First-principles data

CsBiF6 (R-3, #148), (0001) biaxial strain, ε = +0.5% / HSE06@PBE / theoretical Eg (direct) 5.073 eV
SnGeSi4N8 (Pm), -3% biaxial strain in the (001) plane / PBE0@PBE / theoretical Eg (direct) 4.777 eV
LiSrGaP2 (I-4m2, #119), fixed LiBaGaP2 cell / GW (G0W0 from PBE) / theoretical Eg (direct) 1.525 eV
ZrPbGeSiO8 (P2, #3) / mBJ / theoretical Eg (direct) 2.717 eV
GeSiO4 (P21/c), +0.75% uniaxial strain along [001] / HSE06@PBE / theoretical Eg (direct) 5.061 eV
dolomite (CaMgC2O6), (0001) biaxial strain, ε = -1.2% / r2SCAN+rVV10 / theoretical Eg (direct) 6.137 eV
AgAlSi2N4 (I-4, #82) / PBE+D3(BJ) / theoretical Eg (direct) 2.783 eV
Ga2Al3P3As2 (R3m, #160), (0001) biaxial strain, ε = +0.75% / PBEsol+D3 / theoretical Eg (direct) 1.184 eV
Pb2ZrTiO6 (P4/mmm) / PBE0 / theoretical Eg (direct) 3.557 eV
ordered W0.5Mo0.5O3, sheet / rVV10 / theoretical Eg (direct) 2.291 eV
MgZn2Se3 (P3m1) / GW (G0W0 from PBE) / theoretical Eg (direct) 2.432 eV
BiTeCl (P63mc, #186) / r2SCAN+D3(BJ) / theoretical Eg (direct) 1.522 eV [measured: band gap = 0.77 eV (an absorption edge that doping may raise slightly, at 5 K, by infrared transmission, on thin flakes)]